Task: estimate the DFT (LDA) result for a slab model of the (001) surface of RhLa3Se2 (thickness ≈ 9 Å, indices referred to the ordered cell, S substituted for the outermost Se).
Answer: theoretical band-gap energy 0.00 eV

Task: estimate the HISS result for a slab model of the (001) surface of ZnNaKSe2 (thickness ≈ 8 Å, indices referred to the ordered cell, O substituted for the outermost Se).
Answer: theoretical band-gap energy 3.13 eV

Q: What does DFT-HSE06 give for Y4SiGeS2(100) [I-4m2, #119] (slab thickness = 14.1 Å)?
A: The theoretical band-gap energy is 0.00 eV.

Q: What does HISS give for ordered In0.8Ga0.2As(100) [I-4, #82] (slab thickness = 9.5 Å)?
A: The theoretical band-gap energy is 1.43 eV.
In experiments on In0.8Ga0.2As (alloy, zinc blende, F-43m), the band gap is 0.51 eV (film, 300 K, photoluminescence).

Task: estimate the DFT-HSE06 result for Cu2AgLiBa2As4 [P-4m2, #115].
Answer: theoretical band-gap energy 0.00 eV

Q: What does DFT-PBEsol give for the (010) surface of Li2TlCl3 [Immm] (10.2 Å film)?
A: The theoretical band-gap energy is 3.90 eV.

Task: estimate the MS-B86bl result for TaMgN2(101) [I41/amd, #141] (slab thickness = 7.7 Å).
Answer: theoretical band-gap energy 0.00 eV

Task: estimate the DFT-HSE06 result for CdCu2I4 [Fmm2, #42].
Answer: theoretical band-gap energy 2.66 eV